- trigonal TaMoS$_2$Te$_2$ in No. 156, +2.4% biaxial strain in the (0001) plane, other dimensions held: PBE+D3(BJ) mean distance to the closest neighbouring atom 2.563 Å, distance from molybdenum to the closest atom in its first coordination shell 2.452 Å, maximum distance from Mo to its first-shell neighbors 2.735 Å
- tetragonal lead titanate in No. 99: MACE-MPA-0 (machine-learned potential) volume 14.4 Å3/atom; vs expt.: volume 12.63 Å³/atom (diffraction)